First-principles data

formula	space group	system	theory	remark	result	experiment
Ca₆MgCd₃Al₂	#107	-	r2SCAN	-	density of states within about 0.4 eV of the Fermi level 0.559 states/eV per atom; highest zone-centre vibration of the computed cell 220.2 cm⁻¹; energy of mixing from Ca3Mg2Al and Ca3Cd2Al in the P4/mmm structure 1.370 meV/atom	-
Zr₂Pd	#69	-	optB88-vdW	-	density of states within about 0.4 eV of the Fermi level 0.736 states/eV per atom	-
WCo3Cu2	P4/mmm	-	r2SCAN	doubtful: it relaxed to a cell whose proportions differ from the given one's by over 8%	density of states within about 0.4 eV of the Fermi level 0.657 states/eV per atom; spin polarisation near the Fermi level -33.35 %; highest zone-centre vibration of the computed cell 270.6 cm⁻¹; largest spin moment on one atom 2.014 μB	-
TiPd₃	#139	-	HSE06	-	density of states within about 0.4 eV of the Fermi level 0.353 states/eV per atom	-
iron(II) oxide	#36	constrained to the CoO lattice	SCAN+rVV10	-	density of states within about 0.4 eV of the Fermi level 0.683 states/eV per atom; largest spin moment on one atom 3.565 μB	FeO (Fm-3m): ordered moment 4.03 μB (for Fe, for the composition Fe₀.₉₉O, at 8 K, by neutron diffraction, on a powder)
Cr₂MoRh₆Pt₃	#12	-	GAM	-	density of states within about 0.4 eV of the Fermi level 1.180 states/eV per atom; spin polarisation near the Fermi level 33.93 %; largest spin moment on one atom 2.981 μB	-
Sc₂ZrPdPt₂	#15	(001) biaxial strain, ε = +1%	r2SCAN+SOC	-	density of states within about 0.4 eV of the Fermi level 0.466 states/eV per atom	-
Zr3PdAu5Al3	Imm2	-	N12	-	density of states within about 0.4 eV of the Fermi level 0.330 states/eV per atom	-
Ta₂NbN₃	#190	-	HSE03+SOC	-	density of states within about 0.4 eV of the Fermi level 0.094 states/eV per atom	-
Ta2TiSnS8	P-1	-	rev-vdW-DF2	-	density of states within about 0.4 eV of the Fermi level 0.398 states/eV per atom	-
Hf₃Ta₅V₄	#107	-	HSEsol	-	density of states within about 0.4 eV of the Fermi level 0.889 states/eV per atom; energy of mixing from Ta2V and Hf2V in the P4/nmm structure 43.90 meV/atom	-
La₂YRu₃Si₆	#12	-	HSE06	-	density of states within about 0.4 eV of the Fermi level 0.476 states/eV per atom; highest zone-centre vibration of the computed cell 379.1 cm⁻¹	-
Nb₃VRu₂	#6	-	PBEsol	-	density of states within about 0.4 eV of the Fermi level 0.911 states/eV per atom; highest zone-centre vibration of the computed cell 278.0 cm⁻¹; energy of mixing from V2Ru and Nb2Ru in the I4/mmm structure 35.47 meV/atom	-
Y2SbTe	C2/m	-	r2SCAN	-	density of states within about 0.4 eV of the Fermi level 0.402 states/eV per atom	-
LaPdHgGa2	F222	-	LDA	-	density of states within about 0.4 eV of the Fermi level 0.620 states/eV per atom	-
Sn4SeS5	Pm	-	r2SCAN+rVV10	-	density of states within about 0.4 eV of the Fermi level 0.314 states/eV per atom; highest zone-centre vibration of the computed cell 286.0 cm⁻¹; energy of mixing from Sn2Se3 and Sn2S3 in the R-3m structure -0.804 meV/atom	-
Zr₆Zn₂AlIn₃	#107	-	PBEsol	-	density of states within about 0.4 eV of the Fermi level 0.707 states/eV per atom; shear modulus (Hill average) 52.31 GPa; Young's modulus (Hill average) 135.0 GPa; elastic constant C11 154.8 GPa; elastic constant C12 80.12 GPa; elastic constant C13 84.11 GPa	-
Ti3C2Ge	P63/mmc	+1.6% biaxial strain in the (0001) plane, other dimensions held	HSE06	-	density of states within about 0.4 eV of the Fermi level 0.265 states/eV per atom	-
CuPbGeAs₃	#1	-	optB86b-vdW	-	density of states within about 0.4 eV of the Fermi level 0.216 states/eV per atom	-
Hf₃Ti₃Mo₂Ga₄	#12	-	PBEsol	-	density of states within about 0.4 eV of the Fermi level 0.515 states/eV per atom; shear modulus (Hill average) 67.80 GPa; Young's modulus (Hill average) 176.0 GPa; highest zone-centre vibration of the computed cell 285.2 cm⁻¹; energy of mixing from Ti3MoGa2 and Hf3MoGa2 in the Cmmm structure 30.43 meV/atom; Poisson's ratio (Hill average) 0.298	-
Ag₈BC₃	#221	-	HISS	-	density of states within about 0.4 eV of the Fermi level 0.392 states/eV per atom	-
Ca₃Hf₂ZrBi₆	#12	-	PBEsol	-	density of states within about 0.4 eV of the Fermi level 0.313 states/eV per atom; highest zone-centre vibration of the computed cell 182.6 cm⁻¹; energy of mixing from CaZrBi2 and CaHfBi2 in the R-3m structure -0.108 meV/atom	-
MoWGe₄	#65	-	MS-B86bl	-	density of states within about 0.4 eV of the Fermi level 0.250 states/eV per atom	-
NbTiGe	#139	-	HSE06	-	density of states within about 0.4 eV of the Fermi level 0.454 states/eV per atom	-